Computed values

PET-OMat-S (machine-learned potential) gives monoclinic PbMg4S3Se2 (C2/m, no. 12) a K0 of 52 GPa. In the lab, unstrained Pt3Ag (Pm-3m) shows a volume of 14.83 Å³/atom (diffraction). HSE06 predicts that L12 Pt3Ag (Pm-3m) (+2% uniaxial strain along [110]) has a volume per atom of 15.6 Å3/atom. PBEsol gives tetragonal La3CuN3 (P4/mmm, no. 123) a resistivity ρ at 300 K of 24.2 μΩ cm. rev-vdW-DF2 predicts that monoclinic WMo2STe3Se2 (Cm, no. 8) has a computed Eg (direct) of 1.256 eV. PBEsol gives MnInSn (Pmmm) a K0 of 70 GPa. BLYP+U predicts that hexagonal PuCl3 (P63/m, no. 176) (+1.5% biaxial strain in the (0001) plane) has a net spin moment of 1.25 μ_B/atom. LDA predicts that SnCuGe (F-43m) has a volume per atom of 18.6 Å3/atom. HSE06 predicts that cubic Ta2WCu (Fm-3m, no. 225) (remark: without LO-TO splitting) has a maximum zone-center phonon frequency (no LO-TO splitting) of 186 cm-1. SevenNet-l3i5 (machine-learned potential) gives cubic CaAlF6 (Fm-3m, no. 225) (remark: without LO-TO splitting) a maximum zone-center phonon frequency (no LO-TO splitting) of 598 cm-1. PET-OMAD-S (machine-learned potential) gives rhombohedral CaMgSe2 (R-3m, no. 166) a formation energy per atom of -1.65 eV/atom. r²SCAN-L gives monoclinic ScSb3Se4TeS (Pm, no. 6) (remark: doubtful: it includes the strain energy of another functional's geometry) a formation energy per atom of -0.59 eV/atom. PBEsol+D3(BJ) predicts that triclinic AlPOTeSe2 (P1, no. 1) has a computed electronic band gap of 1.30 eV.